Calculated properties

According to r2SCAN meta-GGA, TiNbPd₄Al₂ [P3̄m1] (2:2 superlattice) has a formation enthalpy of -0.61 eV/atom.

At the WC level, CsNiS₂ [R3̄m] shows a net magnetization of 0.23 Bohr magnetons per atom.

According to PBEsol+SOC, WB₂ [R3̄m] has an electronic DOS in a window of about ±0.4 eV centered on the Fermi energy of 0.157 states/eV per atom.

At the HSE06 hybrid DFT level, HfTiCr₄ [Pmma] (2:2 superlattice) shows a B_0 of 220 GPa.

At the SG4 level, bcc Ag shows an electronic DOS in a window of about ±0.4 eV centered on the Fermi energy of 0.276 states/eV per atom.

At the HSE06 hybrid DFT level, Nb₂Ir₃Ru₃ [P3̄m1] (2:2 superlattice) shows a calculated energy gap of 0.00 eV.

At the rev-vdW-DF2 level, Zr₂HfTiSi₄ [Pm] (1:1 superlattice) (remark: doubtful: it includes the strain energy of another functional's geometry) shows a formation enthalpy of -0.85 eV/atom.

At the DFT-LDA level, CrHfC₂ [I4₁/amd] (remark: doubtful) shows a formation enthalpy of -0.24 eV/atom.

According to r2SCAN meta-GGA, ZrTaV₂GeSi [Pm] (2:2 superlattice) has an average distance between Ta and its 5 nearest neighbours of 2.664 Å and an average distance between Zr and its 5 nearest neighbours of 2.727 Å.

At the r2SCAN meta-GGA level, La₂Ir₃NiAs₂P₂ [P4̄m2] (1:1 superlattice) shows a ρ of 10.59 g/cm3, a nearest-neighbor distance averaged over all atoms of 2.569 Å, a lattice constant a of 4.284 Å, a cell length c of 9.613 Å, an average distance between P and its 4 nearest neighbours of 2.432 Å and an average distance between As and its 4 nearest neighbours of 2.476 Å.

At the HSE06 hybrid DFT level, NaTaO₃ [R3c] shows a formation enthalpy of -2.74 eV/atom. Experimentally, NaTaO3 (orthorhombic perovskite, Pnma) has a formation enthalpy of -1378 kJ/mol (powder, 298 K, oxide melt solution calorimetry with thermochemical cycle).

At the r2SCAN meta-GGA level, Ta₄InGa [C2/m] shows a formation enthalpy of -0.01 eV/atom.

According to AM05, CaPd₂SnSi [I4mm] has an electronic DOS in a window of about ±0.4 eV centered on the Fermi energy of 0.512 states/eV per atom.

At the PET-MAD-S 1.6 (machine-learned potential) level, TaAu₄Ag [P4/mmm] shows an elastic modulus C44 of 41.90 GPa, a highest phonon frequency at q = 0 for the cell used in the calculation of 160.3 1/cm, a VRH Poisson's ratio of 0.374, a longitudinal sound speed in the polycrystalline material of 3.198 km/s, a transverse elastic wave velocity in the polycrystal of 1.432 km/s and a Θ_D (elastic) of 184.9 K.

According to DFT (PBEsol), VFe₂NiPt [P2/c] (2:2 superlattice) (remark: doubtful) has an average distance between Pt and its 12 nearest neighbours of 2.628 Å and an average distance between Ni and its 12 nearest neighbours of 2.532 Å.

According to r2SCAN meta-GGA, Nb3Si [Pmmn] has a formation enthalpy of -0.24 eV/atom.

According to DFT (PBEsol), MnCoNi2 [P4/mmm] has a net magnetization of 1.12 Bohr magnetons per atom.

At the BLYP+SOC level, KRuO3 [Pm-3m] shows an electronic DOS in a window of about ±0.4 eV centered on the Fermi energy of 0.753 states/eV per atom.

At the DFT (PBEsol) level, Co₂Ir₂Rh [P4/n] (2:2 superlattice) shows a net magnetization of 0.65 Bohr magnetons per atom.

At the MACE-MPA-0 (machine-learned potential) level, Nb₂Co₃Si Laves phase shows a formation enthalpy of -0.47 eV/atom.

According to PET-MAD-S 1.6+D3(BJ) (machine-learned potential), an isolated sheet of Po₂Bi₂S (parallel-stacked bilayer, Po on top of Bi) has a binding energy per unit area between the two layers of 0.302 J/m^2.

At the r2SCAN meta-GGA level, ScBi [P6₃/mmc] shows a cell volume per atom of 27.5 Å3/atom.

According to r2SCAN meta-GGA, Y₃GaN [Pm3̄m] has a cell volume per atom of 21.3 Å3/atom.

According to rev-vdW-DF2, GeS₂ [P4₂/nmc] has a cell volume per atom of 22.2 Å3/atom. When GeS2 (I-42d) is measured, the volume is 22.88 Å³/atom (diffraction).

At the r2SCAN meta-GGA level, Nb2NiRu [Pmma] (2 + 2 superlattice) shows a cell volume per atom of 14.9 Å3/atom.

According to DFT-LDA, L10 CoNi (1:1 superlattice) has a net magnetization of 1.10 Bohr magnetons per atom. In experiments on CoNi (alloy, Fm-3m), the saturation moment per atom is 1.235 μB (magnetic induction).

At the WC level, MnFeCo₆Ga₄ [Cmmm] (1:1 superlattice) shows an electronic DOS in a window of about ±0.4 eV centered on the Fermi energy of 0.623 states/eV per atom, a spin polarization near the Fermi level of 18.40 % and a highest spin moment of any atom of 3.011 μ_B.

At the r2SCAN-L level, HfZrC₂ [P6₃/mmc] shows an electronic DOS in a window of about ±0.4 eV centered on the Fermi energy of 0.179 states/eV per atom.

At the SevenNet-l3i5 (machine-learned potential) level, HfFe₄Zn [F4̄3m] shows a B_0 of 168 GPa.

At the HSEsol+SOC level, BaMg₂AuZn [I4mm] shows a calculated energy gap of 0.00 eV.

According to rVV10, an isolated sheet of Te₂As₂S has a calculated smallest valence-to-conduction band gap at the same k-point of 1.081 eV.

According to PET-OMat-S (machine-learned potential), CaCe3S4 [Cmmm] has a Θ_D (elastic) of 326.4 K.